First-principles data

Mn2Co2N (space group P4/mmm) (+1% biaxial strain in the (110) plane) was studied in WC, where its total magnetic moment per atom equals 1.2 μ_B/atom.
Within GGA-PBE, F7 Li4 Ni1 (space group F-43m, cubic) (remark: doubtful) is found to have a total magnetic moment per atom of 0.1 μ_B/atom.
Within r²SCAN, FePt2Ni (space group P4/mmm) (+2% biaxial strain in the (110) plane) is found to have a total magnetic moment per atom of 1.3 μ_B/atom.
GdLa3AsP7 (space group Cc) was studied in PBE+U, where its total magnetic moment per atom equals 0.6 μ_B/atom.
Within GGA-PBE, Fe1 Ni6 Pt1 (space group Pmm2, orthorhombic) (-1% equibiaxial strain in (001)) is found to have a total magnetic moment per atom of 0.9 μ_B/atom.
Within GGA-PBEsol, Ni2 Pd1 Pt1 (space group R-3m, rhombohedral) is found to have a total magnetic moment per atom of 0.5 μ_B/atom.
Within r²SCAN, Hf2 O8 Ti1 V1 (space group C2/m, monoclinic) (-2.4% equibiaxial strain in (001)) is found to have a total magnetic moment per atom of 0.1 μ_B/atom.
Within GGA-PBE, Cu1 Mn1 N2 Rb1 (space group P-4m2, tetragonal) is found to have a total magnetic moment per atom of 0.6 μ_B/atom.
MnAu3B2C2 (space group P-6m2) (on the lattice of MnRh3B2C2) was studied in GGA-PBE, where its total magnetic moment per atom equals 0.2 μ_B/atom.
Hg4 Mn1 O5 (space group P3m1, trigonal) was studied in PBE+U, where its total magnetic moment per atom equals 0.0 μ_B/atom.
Within GGA-PBEsol, As1 Cr1 Ni1 (space group P-62m, hexagonal) is found to have a total magnetic moment per atom of 0.9 μ_B/atom. Measurements on it find a saturation moment per atom of 0.3713 μB (powder, 4.2 K, SQUID magnetometry).
FeNi (space group P4/mmm) (on the lattice of FePt) was studied in LDA, where its total magnetic moment per atom equals 1.7 μ_B/atom. In the lab, unstrained Fe0.5Ni0.5 (alloy, Fm-3m) shows a saturation moment per atom of 1.69 μB (experimental value quoted from Swartzendruber et al.).
Eu2 In1 Zn2 (space group P4/mbm, tetragonal) was studied in PBE+U, where its total magnetic moment per atom equals 2.9 μ_B/atom.
B2 RhFe (space group Pm-3m, cubic) was studied in RPBE, where its total magnetic moment per atom equals 2.1 μ_B/atom. Experimentally, it has a saturation moment per atom of 1.85 μB (CsCl-type, polycrystal, 52.0 at.% Rh; high-temperature ferromagnetic phase, extrapolated to 0 K, magnetization).
Within MS2, H1 I1 Mn1 (space group P6_3/mmc, hexagonal) is found to have a total magnetic moment per atom of 1.7 μ_B/atom.
Within LDA, Fe1 Mg1 O2 (space group P4/mmm, tetragonal) is found to have a total magnetic moment per atom of 0.7 μ_B/atom.
Within GGA-PBE, Ag1 Fe1 O4 Pd2 (space group C2/m, monoclinic) (biaxially strained by -3% in the (001) plane, cell otherwise fixed) is found to have a total magnetic moment per atom of 0.2 μ_B/atom.
Within LDA, Mn1 Si2 Zr1 (space group Pmn2_1, orthorhombic) is found to have a total magnetic moment per atom of 0.2 μ_B/atom.
Ag1 Co1 In1 Pd1 (space group F-43m, cubic) (at 4 GPa) was studied in GGA-PBE, where its total magnetic moment per atom equals 0.4 μ_B/atom.
Within GGA-PBEsol, MnGa2O4 (space group Fd-3m) (+1.5% uniaxial strain along [110]) is found to have a total magnetic moment per atom of 0.0 μ_B/atom.
hollandite KCr4O8 was studied in PBE+U, where its total magnetic moment per atom equals 0.7 μ_B/atom. As measured, KCr4O8 (I4/m) has a saturation moment per atom of 0.68 μB.
LiCoSc2 (space group Fm-3m) (on the lattice of LiRhSc2) was studied in GGA-PBEsol, where its total magnetic moment per atom equals 0.0 μ_B/atom.
Fe2 Gd1 Si2 (space group I4/mmm, tetragonal) (fixed GdRu2Si2 cell) was studied in GGA-PBEsol, where its total magnetic moment per atom equals 1.4 μ_B/atom.
Al2 B2 Mn1 V1 (space group Amm2, orthorhombic) (+2% equibiaxial strain in (001)) was studied in GGA-PBE, where its total magnetic moment per atom equals 0.2 μ_B/atom.